Calculated properties

With N12, we obtain for Li4UO5 (I4/m) (+1.5% biaxial strain in the (001) plane) a mean atomic volume of 10.0 Å³/atom. Calculations on Sr3Ni (P6322) with optB88-vdW (remark: doubtful: the average over energy may be far from the value at the Fermi level itself, and can even change the other way) yield an average DOS within approximately ±0.2 eV of the Fermi level of 0.529 states/eV per atom. With LDA, we obtain for Cu2ZnSiSe4 (Pmn21) a formation energy per atom of -0.28 eV atom⁻¹. With r²SCAN, we obtain for europium disilicide (I4_1/amd) a mean atomic volume of 20.7 Å³/atom. In the lab, EuSi2 (P6/mmm) shows a volume of 21.24 Å³/atom (diffraction). With rVV10, we obtain for Al1 Cu1 Ni1 (Imma) a mean atomic volume of 12.9 Å³/atom. Calculations on C24H12Cl6 (P-1) with rVV10 yield a VRH shear modulus G of 4.54 GPa, a Hill Young's modulus E_H of 12.00 GPa and a ν (Hill average) of 0.321. Calculations on Cd1 Pb4 Se1 Te4 (Imm2) with SG4 yield a bulk elastic modulus of 41 GPa. Calculations on lithium hexafluorotitanate (P4_2/mnm) with M08-HX yield a calculated electronic band gap of 10.80 eV. With MACE-MPA-0 (machine-learned potential), we obtain for Ir3 Pt2 Rh1 (P3m1) a formation energy per atom of 0.06 eV atom⁻¹. Calculations on Ga3 N8 Y5 (C222) (on the lattice of Sc5Ga3N8) with r²SCAN yield a mean NN distance of 2.097 Å and a mean distance between the yttrium site and the 6 closest atoms of 2.251 Å. With MACE-MPA-0 (machine-learned potential), we obtain for Cu1 K5 O2 Pt1 (P4/mmm) (on the lattice of K5PtAuO2) a VRH shear modulus G of 11.31 GPa, a Hill Young's modulus E_H of 28.59 GPa, a C11 of 35.19 GPa, a C12 of 6.73 GPa, a C13 of 10.15 GPa and a C33 of 65.43 GPa. With r²SCAN, we obtain for Co3 Fe1 Ni4 (Immm) (+0.8% biaxial strain in the (100) plane) a magnetization M of 1.38 μB per atom.